With MS0, we obtain for tetragonal lanthanum vanadate (space group #141) (ε_biax = +2.25% in the (001) plane, all other strains zero) a theoretical band gap of 3.59 eV. Experimentally, unstrained LaVO4 (monoclinic monazite, P21/c) has a band gap of 3.5 eV (powder).
With rev-vdW-DF2, we obtain for tetragonal sulfur trioxide (space group #114) (P = 3 GPa) a theoretical band gap of 5.21 eV.
Calculations on tetragonal magnesium cadmium oxide MgCd4O5 (space group #87) (+2% strain along the [100] axis, no transverse cell relaxation) with HSE yield a theoretical band gap of 1.18 eV.
Calculations on Ta4Pd3Au (space group Pm) with AM05 yield a theoretical band gap of 0.00 eV.
Calculations on tetragonal intermetallic Ni3Co4 (space group #139) with GGA-PBEsol yield a theoretical band gap of 0.00 eV.
With r2SCAN+SOC, we obtain for WAu4 (space group R-3m) a theoretical band gap of 0.00 eV.
With LDA, we obtain for LiCoC4O4 (space group P-43m) (at 2 GPa) a theoretical band gap of 4.05 eV.
Calculations on In3NAs2 (space group P3m1) (at 4 GPa) with LDA yield a theoretical band gap of 0.00 eV.